* tetragonal Fe<sub>2</sub>B: DFT (r2SCAN) cell volume per atom 9.1 Å3/atom [observed: volume 9.24 Å³/atom (diffraction)]
* Pr2 Se2 Te1 (space group I-42d): r²SCAN+rVV10 cell volume per atom 28.9 Å3/atom
* Pt35 S36 Si1 (space group Pmm2): r²SCANh cell volume per atom 18.6 Å3/atom
* K8Sr8Sn8HCl39 (space group P1): r²SCAN+rVV10 cell volume per atom 26.5 Å3/atom